Computed values

When PbAu2Na2Ge (Cm) is calculated with DFT (PBE), the lattice constant a is 10.87 Å, the lattice constant b is 4.629 Å, the lattice constant c is 7.607 Å, the density is 8.401 g/cm³, the mean distance to the nearest neighbour is 2.812 Å and the β of the conventional cell is 132.0 °. When a boron substitutional on silicon (site 1 of 3) in GeSi3 (P-6m2) (1/24 substitution) is calculated with DFT (r2SCAN), the lattice constant a is 3.824 Å, the lattice constant c is 12.71 Å, the mean distance from the doped site to its 4 nearest neighbours is 2.108 Å and the change in volume per atom is -2.817 %. When Pt substituting for Ru (next to 6 Co and 6 Ru) in Ru2Ir5Co5 (P3m1) (25% Pt) is calculated with DFT (PBEsol), the lattice constant a is 2.661 Å, the lattice constant c is 24.84 Å, the mean distance from the doped site to its 12 nearest neighbours is 2.646 Å and the change in volume per atom is 0.823 %. We ran DFT (PBEsol) on NbTa2C3 (I4/mmm) and found that its lattice constant a is 3.139 Å and its lattice constant c is 13.35 Å. When a sheet of HfPtS2Te2 is calculated with DFT (PBE), the lattice constant a is 3.791 Å, the lattice constant b is 6.336 Å, the mean distance to the nearest neighbour is 2.548 Å, the height between the outermost atoms is 3.304 Å and the mean distance from S to its 3 nearest neighbours is 2.514 Å. When GeSiN2O (P21) is calculated with DFT (PBEsol), the lattice constant a is 5.390 Å, the lattice constant b is 5.001 Å, the lattice constant c is 5.405 Å, the density is 3.693 g/cm³, the mean distance to the nearest neighbour is 1.707 Å and the β of the conventional cell is 116.7 °. We ran DFT (PBEsol) on ZnGeP2 (P-4m2) and found that its lattice constant a is 3.805 Å and its lattice constant c is 5.455 Å. We ran DFT (PBEsol) on a magnesium substitutional on gallium (site 1 of 2) in Al2Ga2InAs5 (Cm) (1/6 substitution) and found that its lattice constant a is 7.067 Å, its lattice constant b is 4.084 Å, its lattice constant c is 16.85 Å, its mean distance from the doped site to its 4 nearest neighbours is 2.564 Å and its change in volume per atom is 0.901 %. We ran DFT (r2SCAN) on In substituting for Zn in Mg3ZnO4 (P3m1) (1 in 4) and found that its lattice constant a is 3.265 Å, its lattice constant c is 10.54 Å, its mean distance from the doped site to its 4 nearest neighbours is 2.118 Å and its change in volume per atom is 2.848 %. We ran DFT (PBEsol) on PbGeCSi (P3m1) and found that its lattice constant a is 3.795 Å, its lattice constant c is 6.306 Å, its density is 6.754 g/cm³, its mean distance to the nearest neighbour is 2.122 Å and its shortest distance between two atoms is 1.893 Å. We ran DFT (PBEsol) on GaInN2 (P3m1) and found that its lattice constant a is 3.354 Å, its lattice constant c is 5.499 Å, its density is 6.590 g/cm³, its mean distance to the nearest neighbour is 1.993 Å and its mean distance from Ga to its 4 nearest neighbours is 1.998 Å. We ran rev-vdW-DF2 on GeSb2S4 (R3m) and found that its lattice constant a is 3.864 Å and its lattice constant c is 37.72 Å. When Pt substituting for Au in PdAu (R-3m) (under +1% of biaxial strain in the (0001) plane ({111} on the underlying cubic axes), 25% Pt) is calculated with DFT (PBEsol), the lattice constant a is 2.846 Å, the lattice constant c is 13.44 Å, the mean distance from the doped site to its 12 nearest neighbours is 2.811 Å and the change in volume per atom is -1.066 %. When CrAgSSe (R3m) is calculated with DFT (PBE), the lattice constant a is 3.652 Å and the lattice constant c is 20.72 Å. We ran DFT (r2SCAN) on a gallium substitutional on cadmium (next to 4 S) in Cd2SSe (P3m1) (Ga doping level: 25%) and found that its lattice constant a is 4.287 Å, its lattice constant c is 13.31 Å, its mean distance from the doped site to its 4 nearest neighbours is 2.486 Å and its change in volume per atom is -2.514 %. We ran DFT (PBE) on an aluminum substitutional on silicon (site 3 of 3) in Ti3ZrSi4 (Cmc21) (1/16 substitution) and found that its lattice constant a is 7.396 Å, its lattice constant b is 10.23 Å, its lattice constant c is 6.695 Å, its mean distance from the doped site to its 9 nearest neighbours is 2.656 Å and its change in volume per atom is 0.800 %. When Ti3CN2 (Cmmm) is calculated with DFT (r2SCAN), the lattice constant a is 4.264 Å, the lattice constant b is 12.81 Å, the lattice constant c is 4.270 Å, the density is 5.228 g/cm³, the mean distance to the nearest neighbour is 2.126 Å and the shortest distance between two atoms is 2.121 Å. We ran DFT (PBE) on Au4PbBi (F-43m) and found that its lattice constant a is 8.102 Å. When CaMgCl4 (P2/m) is calculated with PBE+D3(BJ), the lattice constant a is 6.154 Å, the lattice constant b is 3.840 Å, the lattice constant c is 6.713 Å, the density is 2.311 g/cm³, the mean distance to the nearest neighbour is 2.551 Å and the β of the conventional cell is 110.9 °. We ran DFT (r2SCAN) on MoN (P63/mmc) and found that its lattice constant a is 2.845 Å and its lattice constant c is 11.40 Å. We ran DFT (PBEsol) on a cobalt substitutional on aluminum in AlY3O6 (R3) (1/4 substitution) and found that its lattice constant a is 5.532 Å, its lattice constant c is 14.25 Å, its mean distance from the doped site to its 6 nearest neighbours is 2.035 Å and its change in volume per atom is 0.986 %. Experimentally, NiPS (P213) has a = 5.539 Å (diffraction). We ran DFT (PBE) on NiPS (P213) and found that its lattice constant a is 5.551 Å. When MnNiSb (F-43m) is measured, a = 5.929 Å (C1_b) and the density is 7530 kg/m³ (C1_b half-Heusler). We ran DFT (PBE) on C1b MnNiSb and found that its lattice constant a is 5.910 Å, its density is 7.576 g/cm³, its mean distance to the nearest neighbour is 2.559 Å and its shortest distance between two atoms is 2.559 Å. We ran DFT (r2SCAN) on a bismuth substitutional on tellurium in vacancy-ordered double perovskite cesium tellurium chloride (1/4 substitution) and found that its lattice constant a is 10.57 Å, its mean distance from the doped site to its 6 nearest neighbours is 2.640 Å and its change in volume per atom is -0.206 %. When a zinc substitutional on platinum (site 2 of 2) in Pt2GeSi (P21/m) (Zn doping level: 12.5%) is calculated with DFT (PBEsol), the lattice constant a is 5.626 Å, the lattice constant b is 3.676 Å, the lattice constant c is 6.064 Å, the mean distance from the doped site to its 10 nearest neighbours is 2.713 Å and the change in volume per atom is 0.751 %. We ran DFT (PBE) on Nb substituting for W (site 2 of 2) in TaW2MoP4 (Pmm2) (12.5% Nb) and found that its lattice constant a is 3.265 Å, its lattice constant b is 6.490 Å, its lattice constant c is 5.654 Å, its mean distance from the doped site to its 6 nearest neighbours is 2.507 Å and its change in volume per atom is 0.538 %. We ran DFT (PBEsol) on a bismuth substitutional on tellurium in Cu2Mg3As2Te (P4/mmm) (1/4 substitution) and found that its lattice constant a is 4.011 Å, its lattice constant c is 9.352 Å, its mean distance from the doped site to its 6 nearest neighbours is 2.816 Å and its change in volume per atom is 0.554 %. We ran DFT (r2SCAN) on Sb substituting for S in Zr2N2S (P63/mmc) (1 in 8) and found that its lattice constant a is 3.624 Å, its lattice constant c is 13.10 Å, its mean distance from the doped site to its 12 nearest neighbours is 3.084 Å and its change in volume per atom is 2.154 %. In experiments on Pb2Ag5O6 (P-31m), a = 5.941, c = 6.435 Å (diffraction). When Pb2Ag5O6 (P-31m) is calculated with DFT (PBE), the lattice constant a is 6.056 Å and the lattice constant c is 6.503 Å. We ran r²SCAN+D3(BJ) on a phosphorus substitutional on selenium (next to 3 Ti) in MoTiS2Se2 (P3m1) (1/8 substitution) and found that its lattice constant a is 3.319 Å, its lattice constant c is 12.27 Å, its mean distance from the doped site to its 3 nearest neighbours is 2.416 Å and its change in volume per atom is -1.362 %. We ran DFT (PBEsol) on an arsenic substitutional on selenium (site 1 of 3) in aluminum selenide (Cc) (1/18 substitution) and found that its lattice constant a is 11.67 Å, its lattice constant b is 6.711 Å, its lattice constant c is 7.280 Å, its mean distance from the doped site to its 2 nearest neighbours is 2.402 Å and its change in volume per atom is -0.203 %. We ran DFT (PBE) on a gallium substitutional on silicon (site 1 of 2) in ZrHfSi2O8 (I-4) (1/4 substitution) and found that its lattice constant a is 4.820 Å, its lattice constant c is 10.59 Å, its mean distance from the doped site to its 4 nearest neighbours is 1.858 Å and its change in volume per atom is 2.799 %.